First-principles data

1. tetragonal PbGeC2 in P-4m2: HSE06@PBE theoretical band gap 1.15 eV
2. GeBiSbTe4 in I-4m2: PET-OMAD-S (machine-learned potential) enthalpy of formation -0.03 eV per atom
3. orthorhombic lithium nitridoferrate(III) (Li3FeN2) in Ibam, [001]–[100] shear strain: +3.6%: MACE-MPA-0 (machine-learned potential) total energy per atom referenced to zero strain 1.708 meV atom⁻¹, shear stress τ 1.624 GPa
4. Ag4ClI3 in P3m1, +2% uniaxial strain along [11-20]: DFT-LDA direction-averaged hole mass m_h (harmonic mean) 0.542 m₀, total energy per atom referenced to zero strain 0.739 meV atom⁻¹, uniaxial tensile stress (negative in compression) 0.420 GPa
5. Heusler TaCo2Sn: DFT (PBEsol) (remark: without LO-TO splitting) maximum zone-center phonon frequency (no LO-TO splitting) 202 cm⁻¹
6. fluorite-type nickel disilicide, (110) in-plane biaxial strain of +2%: optB88-vdW density of states within about 0.2 eV of the Fermi energy 0.299 states/eV per atom, average Fermi velocity 6.720 10⁵ m/s
7. hexagonal WZrN2 in P63/mmc: DFT (PBE) calculated density 11.14 g/cc, mean nearest-neighbor separation 2.231 Å, a-axis length 2.974 Å, unit cell dimension c 11.80 Å, average of the 6 shortest interatomic distances from the Zr site 2.333 Å
8. monoclinic InGaO3 in Cm, +1% uniaxial deformation along [010]: DFT (PBEsol) electron effective mass m* 0.18 m₀
9. monoclinic KLiTa2O6 in C2, (010) in-plane biaxial strain of +2%: DFT-LDA theoretical minimum direct energy gap 4.211 eV
10. orthorhombic Co5Pd3Si2Ge2 in Pmm2, P = 1.5 GPa: DFT (PBE) magnetization M 0.14 μB per atom
11. tetragonal perovskite lead titanium oxide, (110) in-plane biaxial strain of +1%: DFT (PBE) (remark: doubtful: it relaxed to a cell whose proportions differ from the given one's by over 8%) direction-averaged hole mass m_h (harmonic mean) 0.585 m₀, total energy per atom referenced to zero strain 1.428 meV atom⁻¹, average in-plane stress (σ_xx + σ_yy)/2 (tensile > 0) 1.579 GPa
12. hexagonal Ba2AgAuBi2 in P-6m2, -3% uniaxial deformation along [0001]: DFT-LDA total energy per atom referenced to zero strain 4.006 meV atom⁻¹, uniaxial tensile stress (negative in compression) -1.271 GPa
13. trigonal Mo2SeTe3 in P3m1, (0001) in-plane biaxial strain of -0.5%: HSE06 hybrid DFT theoretical minimum direct energy gap 1.298 eV
14. orthorhombic Sn2Si3Ge5 in Imm2, +1.5% uniaxial deformation along [010]: r2SCAN meta-GGA maximum first-shell Si–neighbour separation r_max 2.445 Å, mean lateral strain ε_lat -0.299 %
15. hexagonal molybdenum monophosphide (MoP) in P-6m2, (0001) in-plane biaxial strain of -1.6%: DFT-LDA theoretical band gap 0.00 eV; vs measured: unstrained MoP (P-6m2): band gap = 0 eV (a metal, no gap)
16. orthorhombic LaHfNO2 in Pmma: r2SCAN meta-GGA calculated density 8.622 g/cc, mean nearest-neighbor separation 2.149 Å, a-axis length 5.924 Å, unit-cell parameter b 3.973 Å, unit cell dimension c 5.948 Å, average of the 6 shortest interatomic distances from the Hf site 2.078 Å
17. monoclinic PtRuNi2Si4 in Pm: vdW-DF2 mean atomic volume 14.6 Å³/atom
18. rhombohedral ScIn2AlO6 in R3, +1% uniaxial deformation along [1-100]: DFT (PBEsol) (remark: doubtful: the differences between the cells may be largely numerical noise or rounding) direction-averaged hole mass m_h (harmonic mean) 2.663 m₀
19. hcp aluminium: SevenNet-0 (machine-learned potential) isotropic shear modulus μ (Hill approximation) 22.09 GPa, VRH Young's modulus 60.48 GPa, elastic constant C11 113.1 GPa, elastic constant C12 64.94 GPa, elastic constant C13 62.04 GPa, elastic constant C33 94.03 GPa; vs measured: Al (Fm-3m): shear modulus = 26 GPa (bulk), Young's modulus = 69 GPa (wire)
20. monoclinic MgNi3V4O12 in C2/m: PBE+U magnetization M 0.10 μB per atom
21. orthorhombic CdHg3STe3 in Pmm2, +1.5% uniaxial deformation along [100]: Stillinger-Weber (force field) lowest zone-center optical phonon frequency (negative if imaginary) 42.35 cm⁻¹
22. trigonal Ga4TeSe2S in P3m1: PBE+D3(BJ) enthalpy of formation -0.50 eV per atom
23. monoclinic TiGe2O6 in C2, -1.5% uniaxial deformation along [001]: PET-MAD-S 1.6 (machine-learned potential) total energy per atom referenced to zero strain 0.548 meV atom⁻¹, uniaxial tensile stress (negative in compression) -0.790 GPa
24. cubic strontium boride (SrB6) in Pm-3m: revPBE+U mean atomic volume 10.8 Å³/atom
25. trigonal HgZnSSe in P3m1: HSE06 hybrid DFT theoretical minimum direct energy gap 0.650 eV
26. HfPtS4 in P2/m, +0.8% uniaxial strain along [001]: HSE06@PBE theoretical minimum direct energy gap 1.827 eV
27. L12 Fe3Ge: PET-OMat-S (machine-learned potential) mean atomic volume 12.0 Å³/atom; vs measured: Fe3Ge (P63/mmc): volume = 12.21 Å³/atom (diffraction)
28. Ga2InN3 in P-3m1: HSEsol theoretical band gap 1.60 eV
29. orthorhombic Ag5NiSn2 in Pmm2: PET-OMat-S (machine-learned potential) mean atomic volume 18.3 Å³/atom
30. AgPdSn in I4/mmm, on the lattice of AgAuSn: DFT (PBE) density of states within about 0.2 eV of the Fermi energy 0.430 states/eV per atom
31. rhombohedral LaNi3 in R-3m, (0001) in-plane biaxial strain of +0.5%: DFT (PBEsol) mean atomic volume 14.7 Å³/atom; vs measured: unstrained LaNi3 (R-3m): volume = 15.56 Å³/atom (diffraction)
32. HfTiO4 in P21212, -3% biaxial strain in the (001) plane, other dimensions held: DFT (PBE) (remark: doubtful) electron effective mass m* 4.75 m₀